DFT-PBE predicts that Fe2CoNi (space group P4/mmm) (+0.5% strain applied along the [001] axis) has a density of states within about 0.2 eV of the Fermi level of 1.141 states/eV per atom, a mean Fermi velocity of 2.393 10⁵ m/s, a spin polarisation near the Fermi level of -75.01 % and a largest spin moment on one atom of 2.659 μB. DFT-PBEsol gives Hf4TiC5 (space group R-3m) a density of states within about 0.2 eV of the Fermi level of 0.150 states/eV per atom. LAK gives molybdenum monocarbide (MoC) (space group P6_3/mmc) a density of states within about 0.2 eV of the Fermi level of 0.381 states/eV per atom. DFT-PBEsol predicts that cubic Laves phase TiCo2 has a density of states within about 0.2 eV of the Fermi level of 1.359 states/eV per atom. DFT (LDA) predicts that TiNiSi2 (space group P4/mmm) (+3% biaxial strain in the (001) plane) has a density of states within about 0.2 eV of the Fermi level of 0.460 states/eV per atom, an energy relative to the unstrained cell of 18.67 meV/atom and a mean in-plane stress, positive in tension of 7.737 GPa. MS2 predicts that TiMoN2 (space group P-6m2) has a density of states within about 0.2 eV of the Fermi level of 0.296 states/eV per atom and a mean Fermi velocity of 2.205 10⁵ m/s. revPBE gives WMoIrPt (space group Pmm2) (+1% strain applied along the [001] axis) a density of states within about 0.2 eV of the Fermi level of 0.510 states/eV per atom and a mean Fermi velocity of 5.311 10⁵ m/s. LAK gives Ni3Zn3GaSb (space group Amm2) (12 GPa) a density of states within about 0.2 eV of the Fermi level of 0.348 states/eV per atom. DFT (LDA) gives C3Si5 (space group Cm) (at 8 GPa) a density of states within about 0.2 eV of the Fermi level of 0.303 states/eV per atom. DFT-PBE predicts that magnesium silicon arsenide (MgSiAs2) (space group R-3m) has a density of states within about 0.2 eV of the Fermi level of 0.422 states/eV per atom and a mean Fermi velocity of 6.378 10⁵ m/s. When MnPtSb (F-43m) is measured, the ordered moment is 4.02 μB (for Mn, XMCD sum rules). DFT-PBEsol gives MnPtSb (space group F-43m) a density of states within about 0.2 eV of the Fermi level of 0.308 states/eV per atom, a mean Fermi velocity of 6.964 10⁵ m/s, a spin polarisation near the Fermi level of 67.67 % and a largest spin moment on one atom of 3.768 μB. PW91 gives ZrVW (space group Imma) a density of states within about 0.2 eV of the Fermi level of 1.178 states/eV per atom. DFT-r2SCAN predicts that Zn3PAs (space group Cmme) (4 GPa) has a density of states within about 0.2 eV of the Fermi level of 0.118 states/eV per atom. rSCAN predicts that ordered Zr0.5Ti0.5N (space group R-3m) has a density of states within about 0.2 eV of the Fermi level of 0.393 states/eV per atom and a mean Fermi velocity of 6.819 10⁵ m/s. DFT-PBEsol gives PtNi2 (space group P-3m1) a density of states within about 0.2 eV of the Fermi level of 1.641 states/eV per atom, a mean Fermi velocity of 2.770 10⁵ m/s, a spin polarisation near the Fermi level of -75.69 % and a largest spin moment on one atom of 0.776 μB. RPBE gives beta-tin silicon (space group I4_1/amd) (+2.4% strain applied along the [110] axis) a density of states within about 0.2 eV of the Fermi level of 0.367 states/eV per atom, a mean Fermi velocity of 12.63 10⁵ m/s and a uniaxial stress, positive in tension of 3.619 GPa. PW91 gives ordered Cd0.75Zn0.25 (space group Pm-3m) a density of states within about 0.2 eV of the Fermi level of 0.357 states/eV per atom. DFT-PBEsol gives Fe3Ni3AlSb (space group Amm2) (+1.5% equibiaxial strain in (001), other strain components zero) a density of states within about 0.2 eV of the Fermi level of 0.850 states/eV per atom, a spin polarisation near the Fermi level of -34.38 %, a largest spin moment on one atom of 2.084 μB, an energy relative to the unstrained cell of 6.660 meV/atom and a mean in-plane stress, positive in tension of 5.693 GPa. DFT-r2SCAN predicts that Zr2NbN3 (space group I4/mmm) has a density of states within about 0.2 eV of the Fermi level of 0.391 states/eV per atom. DFT (LDA) gives ordered Si0.5Ge0.5 (space group P6_3/mmc) a density of states within about 0.2 eV of the Fermi level of 0.355 states/eV per atom, a mean Fermi velocity of 11.28 10⁵ m/s, a shear modulus (Hill average) of 32.09 GPa, a Young's modulus (Hill average) of 85.45 GPa, an energy relative to the P3m1 structure of 333.0 meV/atom and a Poisson's ratio (Hill average) of 0.332. DFT (LDA) gives HfSnSe2Te2 (space group Pm) ((100) plane strained biaxially by +2.4%) a density of states within about 0.2 eV of the Fermi level of 0.337 states/eV per atom. DFT-r2SCAN gives a 2D form of CdSnS3 (ε_biax = +1.5% in plane) a density of states within about 0.2 eV of the Fermi level of 0.316 states/eV per atom. DFT-PBEsol gives Ni3Cu4 (space group I4/mmm) (8 GPa) a density of states within about 0.2 eV of the Fermi level of 0.866 states/eV per atom, a spin polarisation near the Fermi level of -38.98 % and a largest spin moment on one atom of 0.373 μB. DFT-PBE predicts that EuNi2As2 (space group I4/mmm) ((001) plane strained biaxially by +0.8%) (remark: doubtful) has a density of states within about 0.2 eV of the Fermi level of 0.958 states/eV per atom and a spin polarisation near the Fermi level of 49.38 %.